At the HSE06 level, Ga3AlSb2As2 (space group Pmm2, #25) (remark: doubtful: it includes the strain energy of another functional's geometry) shows an E_f of -0.3 eV atom⁻¹.

According to PET-OMAD-S (machine-learned potential), YRuAl (space group P-62m, #189) has an E_f of -0.6 eV atom⁻¹.

According to GGA-PBEsol, calcium molybdate (CaMoO4) (space group I4_1/amd, #141) has an E_f of -2.6 eV atom⁻¹. As measured, CaMoO4 (I41/a) has a formation enthalpy of -1546 kJ/mol, or -2.671 eV/atom (298 K, Kubaschewski's thermochemical tables).

According to optPBE-vdW, Ag2ZnSiSe2S2 (space group C2) has an E_f of -0.5 eV atom⁻¹.

At the MACE-MPA-0 (machine-learned potential) level, Sr2Mg2SiGe (space group P4mm, #99) shows an E_f of -0.5 eV atom⁻¹.

According to LAK, ZrGaAl (space group P4/nmm, #129) (remark: doubtful: it includes the strain energy of another functional's geometry) has an E_f of -0.5 eV atom⁻¹.

At the SOGGA level, Cu2Al2SeS3 (space group C2, #5) shows an E_f of -0.7 eV atom⁻¹.

At the GGA-PBEsol level, TaRhPt (space group P6_3/mmc, #194) shows an E_f of -0.6 eV atom⁻¹.

At the optB88-vdW level, Pt2Ge2TeS (space group P2_1, #4) shows an E_f of -0.5 eV atom⁻¹.

At the PET-MAD-S 1.6 (machine-learned potential) level, PtRh2Zn (space group Cmmm, #65) shows an E_f of -0.3 eV atom⁻¹.

According to r²SCAN, TaRuCu2 (space group I4/mmm, #139) has an E_f of -0.1 eV atom⁻¹.

According to HSE06, Ti5CuAl4 (space group P4/mmm, #123) (remark: doubtful: it includes the strain energy of another functional's geometry) has an E_f of -0.4 eV atom⁻¹.

According to r²SCAN, AuCoS2 (space group R-3m, #166) has an E_f of -0.5 eV atom⁻¹.

At the HSE06 level, La2MnZnN (space group P4/mmm, #123) shows an E_f of -0.7 eV atom⁻¹.

At the GGA-PBEsol level, HfTiMo2N4 (space group P2/m, #10) shows an E_f of -1.1 eV atom⁻¹.

According to LDA, beta-cristobalite SiO2 (space group I-42d) (remark: doubtful: it includes the strain energy of another functional's geometry) has an E_f of -3.0 eV atom⁻¹. Experiment gives SiO2 (cristobalite) a formation enthalpy of -3.142 eV/atom (298 K, marked uncertain).